| Compound | Symmetry | Case | experimental value | Method | Theoretical energy band gap [eV] |
|---|---|---|---|---|---|
| BaHf<sub>2</sub>O<sub>6</sub>Pb | Pmm2, No. 25 | - | - | DFT-PBE | 3.64 |
| ZrMo3N4 | Cmmm | on the lattice of ZrTi3N4 | - | DFT-PBEsol | 0.00 |
| CuAu-ordered Ga2AsP | P-4m2 | -3% biaxial strain in the (001) plane | unstrained Ga2AsP (alloy, F-43m): band gap 2.0 eV (300 K) | r²SCAN+D3(BJ) | 1.26 |
| O<sub>9</sub>Pb<sub>3</sub>SnTi<sub>2</sub> | Cm, No. 8 | - | - | DFT-PBE | 2.21 |